Calculated properties

At the PW91 level, zinc-blende ZnS [No. 216] (under uniaxial strain of -2.4% in the [111] direction) shows a volume per atom of 20 Å³/atom. In experiments on unstrained ZnS (F-43m), the volume is 19.78 Å³/atom (diffraction).

At the DFT-LDA level, Ba2Si (dibarium silicide) [No. 62] shows a volume per atom of 35 Å³/atom.

At the PBE+D3 level, CdCl2 [R-3m] (at 1.5 GPa) shows a volume per atom of 24 Å³/atom. Experiment gives CdCl2 (R-3m) at ambient pressure a volume of 24.94 Å³/atom (diffraction).

According to GGA-PBEsol, zinc-blende GaP [F-43m] (at 1 GPa) has a volume per atom of 20 Å³/atom. Experiment gives GaP (F-43m) at ambient pressure a volume of 20.24 Å³/atom (diffraction).

At the PET-OMAD-S (machine-learned potential) level, In4AsN3 [P-43m] shows a volume per atom of 18 Å³/atom.

At the PBE+D3(BJ) level, ordered AlSb0.5P0.5 [No. 115] shows a volume per atom of 24 Å³/atom.

According to r²SCAN, CsCl-type TiRu has a volume per atom of 14 Å³/atom. When TiRu (Pm-3m) is measured, the volume is 14.42 Å³/atom (diffraction).

According to DFT-LDA, intermetallic NbRh2Al [No. 123] has a volume per atom of 14 Å³/atom.

At the PBE+D3(BJ) level, MgO (magnesia) (pressure: 3 GPa) shows a volume per atom of 9 Å³/atom. When MgO (Fm-3m) at ambient pressure is measured, the volume is 9.31 Å³/atom (296 K, diffraction).

According to GGA-PBEsol, L12 scandium trialuminide (pressure: 10 GPa) has a volume per atom of 15 Å³/atom.

According to DFT-LDA, ordered Mg0.5Zn0.5Se [No. 156] ((0001)-plane biaxial strain: -1.5%) has a volume per atom of 23 Å³/atom.

According to GGA-PBEsol, K4CdP2 (potassium cadmium phosphide) [No. 166] has a volume per atom of 35 Å³/atom.